* Mn3Ga2Al2 (C2/m), (100) surface, 12.1 Å film: PBEsol+DMFT calculated band gap 0.00 eV
* Au6Pd2Cr (C2/m, No. 12), (010)-oriented surface, 7.9 Å film: r2SCAN+rVV10 (remark: not the ground state) calculated band gap 0.00 eV
* NiK2Te2 (C2/m, No. 12): mTASK calculated band gap 1.02 eV
* Bi3O4Cl (P4/mmm, No. 123): HSE06 calculated band gap 2.00 eV [measured: Bi3O4Cl (C2/c): optical gap 2.79 eV (at an unstated temperature, on a powder)]
* Hf2Sc3N4 (C2/m, No. 12), (001)-oriented surface, 13.4 Å film: r2SCAN calculated band gap 0.00 eV
* IrV11 (Immm, No. 71), (001)-oriented surface, 6.2 Å film: r2SCAN+SOC calculated band gap 0.00 eV
* cadmium(II) telluride (C2, No. 5): HSE06 calculated band gap 0.98 eV [measured: CdTe (phase not stated): band gap 1.5 eV (rounded value)]
* plutonium(III) oxysulfide (P-3m1, No. 164): HSE06 calculated band gap 0.18 eV
* Ba2Se3 (P-1): r2SCAN calculated band gap 1.53 eV
* CuAg2PS4 (I-4, No. 82), (100)-oriented surface, 11.1 Å film: HSE03 calculated band gap 2.54 eV
* Al2CuNiRu (I4mm, No. 107): LDA calculated band gap 0.00 eV
* CuScYS2Te2O14 (P1, No. 1): optPBE-vdW calculated band gap 0.79 eV
* Co4WTi5 (P4/mmm, No. 123), (101)-oriented surface, 11.8 Å film: HISS calculated band gap 0.00 eV
* Al4CuRh5 (P4/mmm, No. 123), (110)-oriented surface, 8.4 Å film: HISS calculated band gap 0.00 eV
* ordered Ga0.6Al0.4Sb (C2, No. 5), (100)-oriented surface, 19.4 Å film: HSE06 calculated band gap 1.08 eV [measured: Ga0.6Al0.4Sb (alloy, F-43m): band gap 1.16 eV (300 K, cast ingot, p-type 8.6e17 to 2.8e18 cm-3, optical)]
* SnMnTl2Cl6 (R-3, No. 148), (10-10)-oriented surface, 8.6 Å film: HSE06 (remark: not the ground state) calculated band gap 4.00 eV
* PtFe2Mn (I4/mmm, No. 139), (100)-oriented surface, 3.6 Å film: HSE12s (remark: not the ground state) calculated band gap 0.00 eV
* Cu9Ag (P4/mmm, No. 123): HSEsol calculated band gap 0.00 eV
* perovskite SrHfS3 (Pnma), (100) surface, 7.0 Å film: PBEsol calculated band gap 2.00 eV
* WYN3 (Ama2, No. 40), (100)-oriented surface, 5.6 Å film: GW (G0W0@r2SCAN) calculated band gap 3.36 eV
* Ta3W3Mo (R3m), (11-20) surface, 11.3 Å film: r2SCAN calculated band gap 0.00 eV
* LaTeO4F (C2/m, No. 12), (010)-oriented surface, 7.6 Å film: r2SCAN calculated band gap 3.79 eV
* CoKRb2H6 (Fm-3m, No. 225), (110)-oriented surface, 8.8 Å film: HISS calculated band gap 3.75 eV
* AlAu (Pnma, No. 62), (100)-oriented surface, 9.3 Å film: rVV10 calculated band gap 0.00 eV [measured: bulk AlAu (phase not stated): band gap 0 eV (metallic, no gap)]